First-principles data

In experiments on bulk InN (wurtzite, P63mc), the band gap is 0.67 eV (300 K). GGA-PBE predicts that the (11-20) surface of wurtzite InN (3.6-Å-thick slab) has a calculated band gap of 1.08 eV.
In experiments on In0.5Ga0.5N (alloy, wurtzite, P63mc), the band gap is 1.75 eV (film, 295 K, optical absorption). PW91 gives indium gallium nitride (InGaN2) (#160) a calculated band gap of 0.16 eV.
Experiment gives Cd0.75Hg0.25Te (alloy, F-43m) an optical gap of 1.15 eV (film, electrodeposited as x = 0.72, annealed at 300 C with Hg loss, optical absorption). HSE06@PBE gives cadmium mercury telluride (Cd3HgTe4) (#8) a calculated band gap of 0.99 eV.
SCAN predicts that an atomically thin sheet of lead bromide (PbBr2) has a calculated band gap of 3.06 eV.
Experiment gives bulk PdSi (B31, Pnma) a band gap of 0 eV (a metal, no gap). PW91 predicts that the (001) surface of palladium silicide (PdSi) (#129) (15.1-Å-thick slab) has a calculated band gap of 0.00 eV.
PBE+D3(BJ) predicts that In2SeTe (#160) (remark: doubtful: the gap is so narrow that the bands may be crossed or inverted) has a calculated band gap of 0.07 eV.
GGA-PBEsol predicts that the (0001) surface of WMo3 (R-3m) (3.7 Å film) has a calculated band gap of 0.00 eV.
HSE06@PBE predicts that Ge2HfO8Sn (#82) has a calculated band gap of 4.24 eV.
GGA-PBE gives the (001) surface of Mg2Ag5 (C2/m) (6.6 Å film) a calculated band gap of 0.00 eV.
GGA-PBEsol gives the (110) surface of TiGeSi (F222) (4.3 Å film) a calculated band gap of 0.00 eV.
GGA-PBEsol predicts that the (010) surface of Ge3MoSi3W2 (#8) (7.0-Å-thick slab) has a calculated band gap of 0.00 eV.
As measured, bulk O2Zr (phase not stated) has a band gap of 5.8 eV (indirect). GGA-PBEsol gives the (100) surface of polar orthorhombic O2Zr (7.9-Å-thick slab) a calculated band gap of 3.60 eV.